Simulation summary

fcc Ni / PBE / elastic stiffness c12 155.4 GPa / elastic stiffness c44 130.4 GPa / largest local magnetic moment (spin contribution) 0.635 Bohr magnetons [experiment: C12 153 GPa (fcc, 300 K), C44 118 GPa (fcc, single crystal), ordered moment 0.6 μB (for Ni, reduced to saturation at 0 K)]
Co (Fm-3m) / WC / elastic stiffness c12 194.9 GPa / elastic stiffness c44 162.1 GPa / largest local magnetic moment (spin contribution) 1.665 Bohr magnetons [experiment: C12 160 GPa (298 K), C44 92 GPa (298 K); Co (cubic close-packed (fcc), nanocrystalline, Fm-3m): ordered moment 1.8 μB (film, 21.6 nm, for Co, 300 K, SQUID magnetometry)]